DFT results

- LaPdAgGa<sub>2</sub> in I-4m2: HSE06 (remark: doubtful: it relaxed to a cell whose proportions differ from the given one's by over 8%) computed energy band gap 0.00 eV
- MoPtAl<sub>2</sub> in P4/mmm: mTASK computed energy band gap 0.00 eV
- BaPb3Se4 in Cmmm, on the lattice of SrPb3Se4: HSE06 computed energy band gap 1.17 eV
- NaAlS<sub>2</sub> in R3m: M06-SX computed energy band gap 3.64 eV
- Ba4AuGa in P4/mmm: HSE06 computed energy band gap 0.00 eV
- SrCaSF<sub>2</sub> in I4mm, 1:1 superlattice: M05-2X computed energy band gap 7.09 eV
- dicalcium cuprate (Ca<sub>2</sub>CuO<sub>3</sub>) in Immm, +2% equibiaxial strain in (100), other strain components zero: HSE06 computed energy band gap 0.00 eV; vs experiment: unstrained Ca2CuO3 (Immm): band gap = 1.7 eV (electron spectroscopy)
- InGa<sub>3</sub>PSb<sub>2</sub>As in Pmm2, uniaxial strain ε = -2% along [001]: HSE06 computed energy band gap 0.55 eV
- CaLi<sub>2</sub> in Fd-3m: PBEsol computed energy band gap 0.00 eV
- Cd<sub>3</sub>HgSeTe<sub>3</sub> in R3m: r2SCAN0 computed energy band gap 1.73 eV
- GaAsSe3Te in P1: r2SCANh+SOC computed energy band gap 1.66 eV
- Si<sub>3</sub>GeC<sub>6</sub> in Cm, (100)-plane biaxial strain: -1.5%: r2SCAN computed energy band gap 1.04 eV
- V<sub>4</sub>SnC<sub>2</sub>Se in P-6m2: LDA computed energy band gap 0.00 eV
- Al<sub>4</sub>Te<sub>2</sub>SeS in R3m: HISS computed energy band gap 2.09 eV
- HfTi<sub>2</sub>VN<sub>4</sub> in P3m1: r2SCAN computed energy band gap 0.00 eV
- cadmium diarsenide (CdAs<sub>2</sub>) in P-3m1: TASK computed energy band gap 0.00 eV; vs experiment: CdAs2 (I4122): band gap = 1.0 eV (approximate value, crystalline)
- Sn<sub>2</sub>Ge<sub>5</sub>Si in P3m1: HISS computed energy band gap 0.00 eV
- wurtzite BeS in P63mc, at 1.5 GPa: PBEsol computed energy band gap 3.38 eV; vs experiment: BeS (F-43m) at ambient pressure: band gap = 5.5 eV
- Hf<sub>2</sub>SnSb<sub>3</sub> in P-4m2, (100)-plane biaxial strain: +2.25%: HISS computed energy band gap 0.00 eV
- cubic potassium cesium antimonide, (001)-plane biaxial strain: -3%: AM05 computed energy band gap 0.97 eV; vs experiment: unstrained CsK2Sb (Fm-3m): band gap = 1.0 eV
- Zn2SnO4 in Pbam: DD-RSH-CAM computed energy band gap 4.47 eV
- Mg<sub>2</sub>HfTiO<sub>6</sub> in R3: LDA computed energy band gap 3.64 eV
- LaCuS<sub>2</sub> in P3m1, applied [0001]–[1-100] shear of +1.5%: r2SCAN+SOC computed energy band gap 1.76 eV
- Be<sub>3</sub>HgTe<sub>4</sub> in P-43m: SCAN0 computed energy band gap 2.37 eV